DFT results

1. Ga6AlAs7 (Cm), neutral Al-on-Ga antisite (site 1 of 6), 42-atom cell: HSE06@PBE calculated widest gap near the Fermi level 1.430 eV, calculated gap between filled and empty levels 1.430 eV
2. GeSi2N4 (Cc), neutral N-on-Ge antisite, 28-atom cell: DFT (PBEsol) calculated widest gap near the Fermi level 0.692 eV, calculated gap between filled and empty levels 0.145 eV
3. Cd2SeTe (P2), neutral Te-on-Se antisite (site 2 of 2), 24-atom cell: HSE06@PBE calculated widest gap near the Fermi level 1.282 eV, calculated gap between filled and empty levels 1.282 eV
4. α-HAlO2: DFT (PBEsol) calculated widest gap near the Fermi level 5.916 eV, calculated gap between filled and empty levels 5.916 eV
5. ScAlN2 (C2/m): optB88-vdW calculated widest gap near the Fermi level 0.812 eV, calculated gap between filled and empty levels 0.812 eV
6. wurtzite ZnS, Cd replacing Zn (Cd_Zn), substituted fraction x = 1/18: HSE06+D3(BJ) calculated widest gap near the Fermi level 3.439 eV, calculated gap between filled and empty levels 3.439 eV; vs observed: undoped ZnS (2H, P63mc): band gap 3.91 eV (2 K, gap at Gamma)
7. trigonal ordered Ge1.5Si1.5N4 (P31c): HSE03 calculated widest gap near the Fermi level 4.618 eV, calculated gap between filled and empty levels 4.618 eV
8. rhombohedral ordered Mg0.5Zn0.5O (R3m), neutral O vacancy (V_O) (next to 3 Mg and 1 Zn), 28 atoms per supercell: DFT (PBE) calculated widest gap near the Fermi level 1.908 eV, calculated gap between filled and empty levels 1.908 eV; vs observed: Mg0.5Zn0.5O (alloy): band gap 4.5 eV (film)
9. trigonal In2GaAl3N6 (P3m1), neutral N vacancy (V_N) (site 6 of 6), 36 atoms per supercell: PBE+D3(BJ) calculated widest gap near the Fermi level 0.979 eV, calculated gap between filled and empty levels 0.000 eV
10. Li2SbNbO6 (R-3), neutral Nb-on-Sb antisite, 40-atom cell: r2SCAN meta-GGA calculated widest gap near the Fermi level 3.173 eV, calculated gap between filled and empty levels 3.173 eV
11. trigonal ordered In0.5Al0.5P (P3m1), Hg replacing Al (Hg_Al), substituted fraction x = 1/9: DFT (PBE) (remark: doubtful: the k-points may have missed a band edge, or a crossing of bands) calculated widest gap near the Fermi level 1.631 eV; vs observed: In0.5Al0.5P (alloy, F-43m): smallest direct gap 2.69 eV (film, 5 K)
12. beta-AgI, Br replacing I (Br_I), substituted fraction x = 1/18: HSE06@PBE calculated widest gap near the Fermi level 2.476 eV, calculated gap between filled and empty levels 2.476 eV; vs observed: undoped AgI (P63mc): band gap 2.8 eV
13. pyrite-type CdS2, Se replacing S (Se_S), substituted fraction x = 1/16: PBE0 calculated widest gap near the Fermi level 2.842 eV, calculated gap between filled and empty levels 2.842 eV
14. triclinic PtPdSe2S2 (P-1): HSE03 calculated widest gap near the Fermi level 0.978 eV, calculated gap between filled and empty levels 0.978 eV
15. tetragonal YOCl (P4/nmm), Se replacing Cl (Se_Cl), doped at 1 in 8, biaxially strained by -1.5% in the (001) plane: HSE06@PBE calculated widest gap near the Fermi level 4.075 eV, calculated gap between filled and empty levels 1.149 eV, net spin moment of the cell 1 μB, largest spin moment on one atom 0.300 μB
16. willemite-II Si3N4, Ge replacing N (Ge_N), substituted fraction x = 1/16: SCAN calculated widest gap near the Fermi level 2.225 eV, calculated gap between filled and empty levels 0.589 eV; vs observed: undoped Si3N4 (amorphous): band gap 5.0 eV (298 K)
17. orthorhombic AlSb (Cmc21), neutral Sb self-interstitial (Sb_i), biaxial ε_∥ = +0.5% on (11-20), 32 atoms/cell: DFT (PBEsol) calculated widest gap near the Fermi level 0.271 eV, calculated gap between filled and empty levels 0.000 eV; vs observed: undoped AlSb (sphalerite, F-43m): band gap 1.58 eV (300 K, indirect)
18. trigonal ordered AlSe0.75S0.25 (P3m1), neutral Al vacancy (V_Al) (site 1 of 4), 32 atoms per supercell: DFT-LDA calculated widest gap near the Fermi level 0.603 eV, calculated gap between filled and empty levels 0.000 eV
19. low kalsilite (KAlSiO4): HSE03 calculated widest gap near the Fermi level 6.085 eV, calculated gap between filled and empty levels 6.085 eV
20. Sn2GeSi3N8 (Pm): r²SCAN0 calculated widest gap near the Fermi level 4.276 eV, calculated gap between filled and empty levels 4.276 eV
21. zinc blende Si0.5Ge0.5 (F-43m), neutral Si antisite on the Ge site (Si_Ge), 32 atoms per supercell: HSE06@PBE calculated widest gap near the Fermi level 1.128 eV, calculated gap between filled and empty levels 1.128 eV; vs observed: Si0.5Ge0.5 (alloy, amorphous): optical gap 1.43 eV (film, hydrogenated a-Si,Ge:H, about 50 at.% Ge, magnetron sputtered, Tauc plot)
22. rhombohedral ordered WS1.5Se0.5 (R3m): r²SCAN+D3(BJ) calculated widest gap near the Fermi level 0.986 eV, calculated gap between filled and empty levels 0.986 eV
23. monoclinic WO3 (P21/c): DFT-LDA calculated widest gap near the Fermi level 1.298 eV, calculated gap between filled and empty levels 1.298 eV; vs observed: band gap 2.7 eV (indirect)
24. monoclinic ordered MoS0.25Se0.25Te1.5 (Pm): r²SCAN+rVV10 calculated widest gap near the Fermi level 0.506 eV, calculated gap between filled and empty levels 0.506 eV